First-principles data

Within r2SCAN meta-GGA, AlTa3(PO4)6 (R3) (remark: without LO-TO splitting) is found to have a highest Γ-point phonon frequency of 1331 cm⁻¹. RbCu2I3 (Cmcm) was studied in r2SCAN+rVV10 (remark: without LO-TO splitting), where its highest Γ-point phonon frequency equals 178 cm⁻¹. Within r2SCAN meta-GGA, AgBi2RuO8 (Cmmm) (remark: without LO-TO splitting) is found to have a highest Γ-point phonon frequency of 647 cm⁻¹. Within r2SCAN meta-GGA, Mg2Al3CrS8 (R-3m) (remark: without LO-TO splitting) is found to have a highest Γ-point phonon frequency of 423 cm⁻¹. Ca2YIrO6 (P2_1/c) was studied in r2SCAN meta-GGA (remark: has imaginary modes; without LO-TO splitting), where its highest Γ-point phonon frequency equals 743 cm⁻¹. Ca2MgIrO6 (P2_1/c) was studied in r2SCAN meta-GGA (remark: without LO-TO splitting), where its highest Γ-point phonon frequency equals 759 cm⁻¹. Within r2SCAN meta-GGA, Ga2AsS4 (P4/nnc) (remark: has imaginary modes; without LO-TO splitting) is found to have a highest Γ-point phonon frequency of 407 cm⁻¹. Within r2SCAN+U, Ca3CoIrO6 (C2/c) (remark: without LO-TO splitting) is found to have a highest Γ-point phonon frequency of 681 cm⁻¹. Within r2SCAN meta-GGA, ScAg2 (I4/mmm) (remark: without LO-TO splitting) is found to have a highest Γ-point phonon frequency of 213 cm⁻¹. Within r2SCAN+rVV10, AgInTe2 (Pna2_1) (remark: without LO-TO splitting) is found to have a highest Γ-point phonon frequency of 173 cm⁻¹. As measured, AgInTe2 (I-42d) has a highest zone-centre phonon of 168 cm⁻¹ (far-infrared reflectivity). Within r2SCAN+rVV10, AgCdGaTe3 (Cm) (remark: without LO-TO splitting) is found to have a highest Γ-point phonon frequency of 221 cm⁻¹. Ba5Fe4S11 (Pmn2_1) was studied in r2SCAN+rVV10 (remark: without LO-TO splitting), where its highest Γ-point phonon frequency equals 412 cm⁻¹. Within r2SCAN+U, CsMnF4·2H2O (C2/c) (remark: without LO-TO splitting) is found to have a highest Γ-point phonon frequency of 3463 cm⁻¹. Within r2SCAN meta-GGA, half-Heusler HoPdBi (remark: without LO-TO splitting) is found to have a highest Γ-point phonon frequency of 139 cm⁻¹. Within r2SCAN+rVV10, C18H14CuN8 (P-1) (remark: without LO-TO splitting) is found to have a highest Γ-point phonon frequency of 3240 cm⁻¹. K2RuO4 (Pnma) was studied in r2SCAN meta-GGA (remark: has imaginary modes; without LO-TO splitting), where its highest Γ-point phonon frequency equals 861 cm⁻¹. Ti4Co7Ge6 (Im-3m) was studied in r2SCAN meta-GGA (remark: without LO-TO splitting), where its highest Γ-point phonon frequency equals 334 cm⁻¹. Within r2SCAN meta-GGA, Ca3In2Si3O12 (Ia-3d) (remark: without LO-TO splitting) is found to have a highest Γ-point phonon frequency of 984 cm⁻¹. CsTmZnSe3 (Cmcm) was studied in r2SCAN+rVV10 (remark: without LO-TO splitting), where its highest Γ-point phonon frequency equals 238 cm⁻¹. Within r2SCAN meta-GGA, AgAl3As2Se2 (P-4m2) (remark: without LO-TO splitting) is found to have a highest Γ-point phonon frequency of 404 cm⁻¹. Within r2SCAN meta-GGA, CaGa2S4 (Fddd) (remark: without LO-TO splitting) is found to have a highest Γ-point phonon frequency of 411 cm⁻¹. Within r2SCAN+rVV10, Ge3F8 (P2_1/c) (remark: without LO-TO splitting) is found to have a highest Γ-point phonon frequency of 650 cm⁻¹. Within r2SCAN meta-GGA, KNF6 (R-3m) (remark: has imaginary modes; without LO-TO splitting) is found to have a highest Γ-point phonon frequency of 707 cm⁻¹. Within r2SCAN meta-GGA, CoGe (Pnma) (remark: without LO-TO splitting) is found to have a highest Γ-point phonon frequency of 301 cm⁻¹. BaNb4O6 (P4/mmm) was studied in r2SCAN meta-GGA (remark: without LO-TO splitting), where its highest Γ-point phonon frequency equals 561 cm⁻¹. Sr3Bi2 (R-3) was studied in r2SCAN+rVV10 (remark: without LO-TO splitting), where its highest Γ-point phonon frequency equals 142 cm⁻¹. Ag3Bi3GeS8 (R-3m) was studied in r2SCAN meta-GGA (remark: without LO-TO splitting), where its highest Γ-point phonon frequency equals 280 cm⁻¹. Within r2SCAN+rVV10, RbBaPS4 (Pnma) (remark: without LO-TO splitting) is found to have a highest Γ-point phonon frequency of 584 cm⁻¹. Within r2SCAN+rVV10, Sb4Se3 (R-3m) (remark: without LO-TO splitting) is found to have a highest Γ-point phonon frequency of 199 cm⁻¹. Within r2SCAN meta-GGA, MgMnAlS4 (Imma) (remark: without LO-TO splitting) is found to have a highest Γ-point phonon frequency of 398 cm⁻¹. Within r2SCAN+U, gillespite I (BaFeSi4O10) (remark: without LO-TO splitting) is found to have a highest Γ-point phonon frequency of 1283 cm⁻¹. Within r2SCAN meta-GGA, Cs3CdH5 (I4/mcm) (remark: without LO-TO splitting) is found to have a highest Γ-point phonon frequency of 1393 cm⁻¹.